{"formula": "RbBaF3", "sg": "R3c, No. 161", "xc": "r²SCAN", "average volume per atom [Å³/atom]": 23.5}
{"formula": "Sn3GeSi6", "sg": "R3m, No. 160", "xc": "HISS", "average volume per atom [Å³/atom]": 24.1}
{"formula": "Sr2NH", "sg": "R3m, No. 160", "xc": "SOGGA", "average volume per atom [Å³/atom]": 19.3}
{"formula": "alpha-Co", "sg": "P63/mmc, No. 194", "case": "uniaxial strain ε = +2% along [1-100]", "lab value": "unstrained Co (P63/mmc): volume = 11.08 Å³/atom (diffraction)", "xc": "HSEsol", "remark": "doubtful: the cells may differ in a second way, such as a distortion that only some of them made, so their differences needn't come from the stated change", "average volume per atom [Å³/atom]": 11.4}
{"formula": "V2CP MAX phase", "xc": "r²SCAN-L", "average volume per atom [Å³/atom]": 11.1}
{"formula": "Mg4ZnAl", "sg": "I422, No. 97", "xc": "SCAN", "average volume per atom [Å³/atom]": 20.0}
{"formula": "Zr3RhCu2Al3", "sg": "P-62m, No. 189", "xc": "HSE", "average volume per atom [Å³/atom]": 16.8}
{"formula": "ZrGe5O3", "sg": "P31m", "xc": "SevenNet-0 (machine-learned potential)", "remark": "doubtful: it relaxed to a cell whose proportions differ from the given one's by over 8%", "average volume per atom [Å³/atom]": 16.0}
{"formula": "GaAl2As3", "sg": "I-4m2, No. 119", "case": "3 GPa", "xc": "vdW-DF2", "average volume per atom [Å³/atom]": 24.0}
{"formula": "KNbO3", "sg": "Amm2, No. 38", "case": "+1.2% (001) biaxial strain", "lab value": "unstrained KNbO3 (Amm2): volume = 12.94 Å³/atom (diffraction)", "xc": "WC", "average volume per atom [Å³/atom]": 13.1}
{"formula": "NbS2", "sg": "C2/m, No. 12", "xc": "rev-vdW-DF2", "average volume per atom [Å³/atom]": 18.9}
{"formula": "Si", "sg": "Ia-3", "case": "at 3 GPa", "lab value": "Si (Ia-3) at ambient pressure: volume = 18.26 Å³/atom (diffraction)", "xc": "WC", "average volume per atom [Å³/atom]": 17.8}
{"formula": "NaBaAgSnS4", "sg": "I-4, No. 82", "case": "2 GPa", "xc": "PET-OMat-S (machine-learned potential)", "average volume per atom [Å³/atom]": 25.1}
{"formula": "marcasite FeTe2", "sg": "Pnnm, No. 58", "case": "1.5 GPa", "lab value": "FeTe2 (Pnnm) at ambient pressure: volume = 21.44 Å³/atom (diffraction)", "xc": "r²SCAN", "average volume per atom [Å³/atom]": 20.8}
{"formula": "NbTa3", "sg": "P42/mmc, No. 131", "xc": "r²SCAN", "average volume per atom [Å³/atom]": 18.5}
{"formula": "LaSn2Ge2", "sg": "P-3m1, No. 164", "xc": "MACE-MPA-0 (machine-learned potential)", "average volume per atom [Å³/atom]": 27.0}